Computed values

| compound | symmetry | system | method | remark | result | expt. |
|---|---|---|---|---|---|---|
| Cs3RhF6 | #225 | - | r²SCAN | doubtful | mean electron mass 1.68 m_e | - |
| H5NCl2 | #44 | - | LDA | - | shear modulus (Hill average) 7.11 GPa; Young's modulus (Hill average) 19.59 GPa; Poisson's ratio (Hill average) 0.377 | - |
| BiSbTe2Se2 | #8 | external pressure of 1.5 GPa | PET-OMAD-S (machine-learned potential) | - | volume 27.7 Å³/atom | - |
| Cu2In2Te3S | #5 | [001] axis strained uniaxially by +1.6% | HSE06 | - | longest distance from In to its first shell of neighbours 2.818 Å; mean transverse strain -0.582 % | - |
| BaAl2TiO6 | #146 | R3 atomic arrangement with 67% mixed pairs | r²SCAN | - | volume 13.5 Å³/atom | - |
| W4CuAgGa2 | Pm | - | PET-OMat-S (machine-learned potential) | - | shear modulus (Hill average) 49.72 GPa; Young's modulus (Hill average) 134.9 GPa; Poisson's ratio (Hill average) 0.356; longitudinal speed of sound in a polycrystal 4.039 km/s; transverse speed of sound in a polycrystal 1.908 km/s; elastic Debye temperature 254.2 K | - |
| ScInSe2 | #160 | - | r²SCAN | - | lattice constant a 3.903 Å; lattice constant c 23.32 Å; density 5.146 g/cm³; mean distance to the nearest neighbour 2.854 Å | - |
| LaMoO4 | I41/amd | - | MACE-MPA-0 (machine-learned potential) | - | lowest optical phonon at the zone centre (negative if imaginary) 62.00 cm⁻¹ | - |
| α-trilithium antimonide | - | (0001) biaxial strain, ε = +2.4% | rSCAN | - | volume 20.8 Å³/atom | unstrained Li3Sb (P63/mmc): volume = 19.88 Å³/atom (diffraction) |
| Hf3N2 | #167 | - | LDA | doubtful: it includes the strain energy of another functional's geometry | energy of formation -1.75 eV/atom | - |
| Pb2MgSi2O7 | P-421m | - | HSE06 | - | calculated band gap 4.08 eV | - |
| BaSrCo2O6 | #187 | - | PBEsol | - | volume 12.3 Å³/atom | - |